Calculated properties

crystal; symmetry; system; method; remark; result; experiment
4H-ZnS; P63mc; -4.5% biaxial strain in the (0001) plane, other dimensions held; PBE; -; "strain energy 48.65 meV per atom; average in-plane stress (σ_xx + σ_yy)/2 (tensile > 0) -9.147 GPa"; -
bismuth ferrite (BiFeO₃); R3c, #161; (0001)-layered antiferromagnetic order; PBEsol; -; mean atomic volume 12 Å³/atom; BiFeO3 (R3c): volume 12.36 Å³/atom (296 K, diffraction)
GaAlB₂N₄; P3m1, #156; -; SevenNet-0 (machine-learned potential); -; formation energy -0.8 eV atom⁻¹; -
maricite-type sodium manganese phosphate; -; under biaxial strain of -1.5% in the (100) plane, other dimensions fixed; r²SCAN+rVV10; not the ground state; magnetic moment per atom 0.7 μB/atom; -
ordered Mg₀.₅Zn₀.₅O; R3̄m, #166; -; rigid-ion Morse (force field); -; θ_D from elastic constants 696.6 K; -
ordered W₀.₂₅Mo₀.₇₅Se₂; Pmm2, #25; (010)-plane biaxial strain: +1.5%; optB88-vdW; -; theoretical direct gap E_g,dir 1.145 eV; -
PbSnF₂Br₂; P4mm, #99; -; LDA; -; electron band mass 0.39 mₑ; -
antiperovskite Sr₃SnO; -; -; PBE; -; "aggregate compressional wave velocity V_P 4.385 km s⁻¹; S-wave velocity of the polycrystalline material 2.734 km s⁻¹; θ_D from elastic constants 296.1 K"; -
AuInO2; P63/mmc; +1.2% uniaxial strain along [11-20]; PBEsol; -; "strain energy 0.699 meV per atom; tension-positive uniaxial stress 1.422 GPa"; -
MgCu₇S₆Se₂; P3m1, #156; -; r2SCAN; -; average DOS within approximately ±0.4 eV of the Fermi level 0.724 states/eV per atom; -
BiSbSe3; -; sheet, +4.8% biaxial strain in its plane; LDA; doubtful; ionisation energy 6.2 eV; -
MgInAlO₄; R3m, #160; -; PBE; -; electron band mass 0.31 mₑ; -
CrMnS₂; Imm2, #44; -; LDA; doubtful: it includes the strain energy of another functional's geometry; formation energy -0.4 eV atom⁻¹; -
Tl₂Y₂S₃O; Pm, #6; constrained to the K₂Y₂S₃O lattice; PBE; -; electron band mass 0.67 mₑ; -
ε-indium monoselenide; -; -; GW (G₀W₀@PBE); -; theoretical bandgap 0.9 eV; band gap 1.31 eV (4 K, near-band-edge photoluminescence peak)
CuMgO₂; P6̄m2, #187; -; PBE+D3(BJ); -; "average DOS within approximately ±0.2 eV of the Fermi level 0.452 states/eV per atom; avg. Fermi velocity v_F 2.963 10⁵ m/s"; -
Ni3Si; Pm-3m; -; MACE-MPA-0 (machine-learned potential); -; incompressibility 210 GPa; -
SrAl2B2O7; R32; -; MACE-MPA-0 (machine-learned potential); -; formation energy -3.0 eV atom⁻¹; -
CaCdSSe; Pmm2, #25; -; PET-OMat-S (machine-learned potential); -; "G_H 8.38 GPa; polycrystalline Young's modulus (Hill) 23.53 GPa; ν_VRH 0.404; aggregate compressional wave velocity V_P 3.820 km s⁻¹; S-wave velocity of the polycrystalline material 1.534 km s⁻¹; θ_D from elastic constants 165.1 K"; -
CoNiAl₂; P4/mmm, #123; under +4.5% shear between [100] and [001]; PBEsol; -; magnetic moment per atom 0.1 μB/atom; -
cubic spinel germanium nitride; -; -; LDA; doubtful; orientationally averaged effective hole mass (harmonic average) 0.790 mₑ; -
WMo; Cmmm; +2.4% biaxial strain in the (100) plane; r2SCAN; -; lowest optical phonon frequency at Γ (imaginary shown as negative) 139.0 cm-1; -
GeSiO4; C2; +4.5% biaxial strain in the (001) plane; rigid-ion Morse (force field); -; mean atomic volume 20 Å³/atom; -
PbMg₃Se₂Te₂; R3m, #160; -; PBE; -; formation energy -0.8 eV atom⁻¹; -
hexagonal GdH₃O₃; -; -; PBE; -; formation energy -1.9 eV atom⁻¹; -
WNbSi₂; R3̄m, #166; -; PBEsol; -; formation energy 0.1 eV atom⁻¹; -
WMo₃S₅Se₃; Cm, #8; (100)-plane biaxial strain: +0.8%; PBE+D3(BJ); doubtful; electron band mass 0.59 mₑ; -
delta′-dititanium nitride; I4₁/amd, #141; (001)-plane biaxial strain: -0.75%; AM05; -; "average DOS within approximately ±0.2 eV of the Fermi level 0.401 states/eV per atom; strain energy 2.176 meV per atom; average in-plane stress (σ_xx + σ_yy)/2 (tensile > 0) -3.731 GPa"; -
ReMoS₂Se₂; P3m1, #156; -; LDA (VWN); -; DOS at E_F 0.511 states/eV per atom; -
ordered Zr₀.₅Ti₀.₅Si₂; C2/m, #12; (010)-plane biaxial strain: +0.5%; r2SCAN; -; mean atomic volume 16 Å³/atom; -
PtS2; Pa-3; -; MACE-MPA-0 (machine-learned potential); doubtful: it includes the strain energy of another functional's geometry; formation energy -0.1 eV atom⁻¹; PtS2 (P-3m1): formation enthalpy -26 kcal/mol (298 K)
NiZrF6; Fm-3m; -; PBE; -; incompressibility 84 GPa; -